| crystal | space group | case | functional | result | measured |
|---|---|---|---|---|---|
| CaBi2O4 | C2/m, #12 | zirconium atom occupying a bismuth lattice site (Zr_Bi), 1 out of 8 | hybrid DFT (HSE06) | theoretical largest eigenvalue gap in the neighborhood of the Fermi level 2.392 eV; theoretical HOMO-LUMO gap 0.000 eV | - |
| Zn3V2O8 | Cmce | Nb substituting for Zn (site 2 of 2), 1 in 6 | hybrid DFT (HSE06) | theoretical largest eigenvalue gap in the neighborhood of the Fermi level 1.596 eV; theoretical HOMO-LUMO gap 0.430 eV; net spin magnetisation per cell 3 μB; largest atomic spin magnetic moment 0.772 μB | undoped Zn3V2O8 (Cmce): band gap = 2.96 eV (powder, UV-vis absorption edge with integrating sphere) |
| Sr2TlSbO6 | R-3, #148 | aluminum atom occupying a thallium lattice site (Al_Tl), 1 out of 4 | DSH | theoretical largest eigenvalue gap in the neighborhood of the Fermi level 3.570 eV; theoretical HOMO-LUMO gap 3.570 eV | - |
| Y2V2O7 | C2/m | - | hybrid DFT (HSE06) | theoretical largest eigenvalue gap in the neighborhood of the Fermi level 2.510 eV; theoretical HOMO-LUMO gap 1.084 eV; largest atomic spin magnetic moment 0.872 μB | - |
| Cu2TeSe3 | Cc, #9 | - | r2SCAN+rVV10 | theoretical largest eigenvalue gap in the neighborhood of the Fermi level 0.508 eV; theoretical HOMO-LUMO gap 0.508 eV | - |
| Na2MnSiSe4 | P-4, #81 | neutral manganese-on-sodium antisite (Mn_Na) (site 3 of 3), 32-atom host supercell | hybrid DFT (HSE06) | theoretical largest eigenvalue gap in the neighborhood of the Fermi level 2.667 eV; theoretical HOMO-LUMO gap 0.122 eV; net spin magnetisation per cell 4 μB; largest atomic spin magnetic moment 4.485 μB | - |
| Zn2SeTe | Cm, #8 | bismuth atom occupying a tellurium lattice site (Bi_Te) (site 2 of 3), 1 out of 9 | DFT (r2SCAN) | theoretical largest eigenvalue gap in the neighborhood of the Fermi level 0.926 eV; theoretical HOMO-LUMO gap 0.000 eV | undoped ZnSe0.5Te0.5 (alloy, F-43m): band gap = 2.3 eV |
| Sr3PbTe4 | P4/mmm, #123 | neutral native strontium interstitial (Sr_i), 32-atom host supercell | GW (G0W0 from PBEsol) | theoretical largest eigenvalue gap in the neighborhood of the Fermi level 1.113 eV; theoretical HOMO-LUMO gap 1.113 eV | - |
| Ba2NH (barium nitride hydride) | R3m, #160 | - | hybrid DFT (HSE06) | theoretical largest eigenvalue gap in the neighborhood of the Fermi level 2.348 eV; theoretical HOMO-LUMO gap 2.348 eV | - |
| YSeF (yttrium fluoroselenide) | P-6m2, #187 | - | hybrid DFT (HSE06) | theoretical largest eigenvalue gap in the neighborhood of the Fermi level 2.370 eV; theoretical HOMO-LUMO gap 2.370 eV | - |
| SiC | Amm2 | neutral C vacancy (next to 4 Si), 48-atom cell | GFN1-xTB (tight binding) | theoretical largest eigenvalue gap in the neighborhood of the Fermi level 0.904 eV; theoretical HOMO-LUMO gap 0.904 eV | undoped SiC (6H, P63mc): band gap = 3.0 eV (UV-Vis-NIR transmission) |
| TiGaF5 | C2/c, #15 | - | DD-PBE0 | theoretical largest eigenvalue gap in the neighborhood of the Fermi level 4.021 eV; theoretical HOMO-LUMO gap 4.021 eV | - |
| Ga2Al4As5Sb | R3 | Ge substituting for Al (next to 4 As), 1 in 16 | hybrid DFT (HSE06) | theoretical largest eigenvalue gap in the neighborhood of the Fermi level 0.775 eV; theoretical HOMO-LUMO gap 0.000 eV | - |
| KNbO3 (potassium niobate) | Amm2, #38 | molybdenum atom occupying a niobium lattice site (Mo_Nb), 1 out of 6 | PBEsol+U | theoretical largest eigenvalue gap in the neighborhood of the Fermi level 1.336 eV; theoretical HOMO-LUMO gap 0.000 eV | - |
| HfZrS4 | C2/c, #15 | - | HSE06+D3(BJ) | theoretical largest eigenvalue gap in the neighborhood of the Fermi level 1.735 eV; theoretical HOMO-LUMO gap 1.735 eV | - |
| Cs2BaThS4 | P2/m, #10 | neutral barium vacancy (V_Ba), 32-atom host supercell | mBEEF | theoretical largest eigenvalue gap in the neighborhood of the Fermi level 2.737 eV; theoretical HOMO-LUMO gap 0.000 eV | - |